DFT results

cubic lanthanum gallium oxide | r2SCAN | volume: 11.7 Å³/atom; vs lab value: LaGaO3 (Pnma): volume 11.74 Å³/atom (diffraction)
LaAsS in Pnma | PBEsol (remark: doubtful) | extinction coefficient at 589 nm: 1.877
Pb3HgTe4 in P4/mmm, at 4 GPa | SCAN | reflectance at 589 nm: 65.25 % | refractive index at 193 nm: 1.243 | extinction coefficient at 193 nm: 1.337
RuCo in Pmma | PBEsol | density of states within about 0.2 eV of the Fermi level: 1.248 states/eV per atom | mean Fermi velocity: 2.961 10⁵ m/s | spin polarisation near the Fermi level: 7.03 % | largest spin moment on one atom: 0.533 μB
Y3AgO in P4/mbm | WC | density of states within about 0.2 eV of the Fermi level: 0.758 states/eV per atom
Sc2NiAg in P4/mmm | TM (remark: doubtful: it includes the strain energy of another functional's geometry) | formation energy: -0.32 eV/atom
VNi2Sn in P21/m | r2SCAN | mean distance from the Sn site to its 11 nearest neighbours: 2.737 Å
cubic MgFe3O4 in Pm-3m, no. 221, UUD spin structure | PBEsol (remark: doubtful) | energy relative to the parallel start: 176.5 meV per Fe atom